First-principles data

With r²SCAN+D3(BJ), we obtain for C₁₇H₁₀FN₃O₂ (P-1) (at 4.5 GPa) (remark: doubtful: the cell isn't fully relaxed) a frequency of the lowest Γ-point optical mode (negative values denote imaginary frequencies) of 44.50 1/cm.
Calculations on GeSi5N8 (F-43m) with AM05 yield a mean atomic volume of 9 Å³/atom.
With SevenNet-l3i5 (machine-learned potential), we obtain for NaLi2MoF6 (R-3) a mean atomic volume of 13 Å³/atom.
With HSE06+D3, we obtain for SiIBr2 (C2/m) (on the lattice of GeIBr2) an average nearest-neighbor distance ⟨d_NN⟩ of 2.260 Å and an average nearest-neighbor distance at the 4-coordinate Si site of 2.295 Å.
Calculations on Pb2CrWO6 (Fm-3m) (+1.6% uniaxial strain along [110], other dimensions held) with DFT (r2SCAN) yield a density of electronic states g(E) within roughly 0.2 eV on either side of the Fermi level of 0.225 states/eV per atom, an electron spin polarization in an energy window around E_F of -99.84 %, a max. atomic spin moment m_s of 2.592 μ_B, a ΔE vs. the undeformed cell of 2.462 meV atom⁻¹ and a uniaxial stress σ (positive in tension) of 4.411 GPa.
Calculations on orthorhombic-I ZrO2 (Pbca) (+0.8% biaxial strain in the (001) plane) with DFT (r2SCAN) yield a directional harmonic mean hole mass ⟨1/m_h*⟩⁻¹ of 1.848 mₑ, a ΔE vs. the undeformed cell of 1.667 meV atom⁻¹ and an average in-plane stress (tensile positive) of 3.194 GPa.
Calculations on Hf₃Zr₃PtSb₂ (P-62m) (+2% biaxial strain in the (0001) plane) with hybrid DFT (HSE06) (remark: doubtful) yield a ΔE vs. the undeformed cell of 13.14 meV atom⁻¹.
With DFT (PBEsol), we obtain for rhombohedral AgSbTe₂ a mass density of 7.470 g/cm3, an average nearest-neighbor distance ⟨d_NN⟩ of 2.965 Å, an a of 4.279 Å, a cell length c of 20.39 Å and a minimum nearest-neighbour distance for Ag of 2.930 Å. When it is measured, a = 4.295, c = 21.073 Å (neutron powder diffraction). When AgSbTe2 (Fm-3m) is measured, the density is 7.12 g/cm³ (composition possibly Ag19Sb29Te52).
With PET-OMat-S (machine-learned potential), we obtain for Cu₇Pd₂ (P-31m) a bulk modulus of 149 GPa.
Calculations on Sc₄RhCu₃ (P4/mmm) with DFT (r2SCAN) yield a stiffness matrix element C33 of 147.8 GPa, a stiffness matrix element C44 of 48.40 GPa, a polycrystalline Poisson's ratio ν (Hill average) of 0.334, a longitudinal wave speed c_L in a polycrystal of 5.222 km s⁻¹, a speed of sound (shear waves, polycrystal) of 2.607 km s⁻¹ and a Debye temperature from elastic wave velocities of 339.6 K.
Calculations on Cu2SiSe3 (Cc) (+3% biaxial strain in the (100) plane) with DFT (r2SCAN) yield an a of 6.591 Å, a b of 12.08 Å, a cell length c of 6.880 Å, a mass density of 5.037 g/cm3, an average nearest-neighbor distance ⟨d_NN⟩ of 2.344 Å and a shortest center-to-vertex distance in the Se coordination polyhedron of 2.263 Å. As measured, Cu2SiSe3 (Cc) has a = 6.669, b = 11.797, c = 6.633 Å (single crystal, single-crystal X-ray diffraction, on the paper's own axes). As measured, unstrained Cu2SiSe3 (β, monoclinic, Cc) has a density of 5.15 g/cm³.
With hybrid DFT (HSE06), we obtain for Pb₂CdS₃ (I4/mmm) (remark: doubtful: it includes the strain energy of another functional's geometry) a ΔE_f of -0.6 eV/atom.